With RPBE, we obtain for orthorhombic ordered Nb0.5Ta0.5 (space group Cmmm) (on the lattice of NbW) a density of states at the Fermi level of 1.309 states/eV per atom and a mean Fermi velocity of 5.688 10⁵ m/s.
Calculations on orthorhombic TaLi3O4 (space group Pmn21) (-0.5% uniaxial strain along [001]) with PBEsol yield an energy relative to the unstrained cell of 0.021 meV/atom and a uniaxial stress, positive in tension of -0.080 GPa.
With PBE+D3(BJ), we obtain for VTaSe4 (space group P-6m2) (-2% biaxial strain in the (0001) plane) a strain normal to the (0001) plane of 0.927 %.
Calculations on 1T-HfS2 (space group P-3m1) with HSE06 (remark: doubtful: differences from other cells or methods may come from unequal k-meshes, smearings or other settings) yield a calculated band gap of 1.78 eV. Experimentally, it has a band gap of 1.96 eV (1T octahedral layered).
With PBEsol, we obtain for orthorhombic MoWCr2N4 (space group Pmm2) (+1.5% biaxial strain in the (001) plane) a longest distance from N to its first shell of neighbours of 2.175 Å and a strain normal to the (001) plane of -0.719 %.
Calculations on tetragonal ordered Hf0.25Zr0.75O2 (space group P-4m2) (+1.5% biaxial strain in the (100) plane) with PBE yield an energy relative to the unstrained cell of 3.360 meV/atom and a mean in-plane stress, positive in tension of 3.302 GPa.
Calculations on hexagonal Pb2KPCl2 (space group P-6m2) with PBEsol (remark: without LO-TO splitting) yield a highest zone-center phonon frequency of 235 cm-1.
Calculations on RbKAl2Cl8 (space group Cmmm) with PBEsol (remark: without LO-TO splitting) yield a highest zone-center phonon frequency of 400 cm-1.
Calculations on trigonal Al2NP (space group P3m1) with PBE yield a volume of 15.2 Å³/atom.
With PET-OMat-S (machine-learned potential), we obtain for monoclinic Ni2RuPtSi4 (space group Pm) a shear modulus (Hill average) of 86.21 GPa and a Young's modulus (Hill average) of 223.2 GPa.
With PET-OMat-S (machine-learned potential), we obtain for orthorhombic Zn6B2C3O3 (space group Pmm2) a volume of 11.9 Å³/atom.
With rigid-ion Morse (force field), we obtain for orthorhombic TiSi2O6 (space group C222) (-2% biaxial strain in the (001) plane) a volume of 15.3 Å³/atom.
With PBEsol, we obtain for monoclinic PdPt3Si4 (space group Pm) (+0.75% uniaxial strain along [100]) a volume of 14.8 Å³/atom.
Calculations on monoclinic Al2InN3 (space group Cm) (+3% biaxial strain in the (010) plane) with PBEsol yield a lattice constant a of 17.44 Å, a lattice constant b of 3.175 Å, a lattice constant c of 5.436 Å, a density of 4.653 g/cm³, a mean distance to the nearest neighbour of 1.952 Å and a shortest distance from N to its first shell of neighbours of 1.871 Å.
Calculations on SrFe2ZrO6 (space group Imm2) (-0.5% biaxial strain in the (001) plane) with rigid-ion Morse (force field) yield an energy relative to the unstrained cell of 0.478 meV/atom and a mean in-plane stress, positive in tension of -1.327 GPa.
With AM05, we obtain for cubic RuNi7 (space group Fm-3m) a spin polarisation near the Fermi level of -44.68 % and a largest spin moment on one atom of 0.754 μB.
Calculations on cubic YHF (space group F-43m) (on the lattice of ScHF) with PBE yield a density of states within about 0.2 eV of the Fermi level of 0.350 states/eV per atom and a mean Fermi velocity of 4.903 10⁵ m/s.
With rev-vdW-DF2, we obtain for trigonal WZrSnSe6 (space group P3m1) (at 2 GPa) a change in volume of -5.229 %.
Calculations on orthorhombic Cd2Mg2STe3 (space group Pmm2) with PET-OMat-S (machine-learned potential) yield a formation energy of -0.74 eV/atom.
Calculations on monoclinic Sn3HfS3Se5 (space group Pm) with vdW-DF-cx yield a calculated band gap of 0.00 eV.
Calculations on rhombohedral LaSr3Si8 (space group R32) with r2SCAN yield a formation energy of -0.44 eV/atom.
With PBEsol, we obtain for trigonal NiPt2Co (space group P3m1) (+3% biaxial strain in the (0001) plane, other dimensions held) a net magnetic moment of 0.83 μB/atom.
With PBE+D3(BJ), we obtain for orthorhombic MoWTa2Se8 (space group Pmm2) (+3.6% biaxial strain in the (010) plane) a longest distance from Ta to its first shell of neighbours of 2.616 Å and a strain normal to the (010) plane of -1.420 %.
Calculations on trigonal ordered Ga0.625Al0.375Se (space group P3m1) (+3% biaxial strain in the (0001) plane) with PBE+D3 yield a mean electron effective mass of 0.10 m_e.